## TaGe2 in P6_222
DFT-r2SCAN results
volume per atom: 16.1 Å3/atom
experiment: volume 15.79 Å³/atom (diffraction)

## Tb4Y6Te15 in C2/m
DFT-HSE06 results
remark: 4f levels left out
theoretical band gap: 1.21 eV

## ScIn5GaAl5O18 in Cm
DFT-r2SCAN results
bulk modulus B: 162 GPa

## Ba3PtV4(PO4)8 in P1
r²SCAN+U results
remark: the magnetic order is undecided
total magnetic moment per atom: 0.04 μB/atom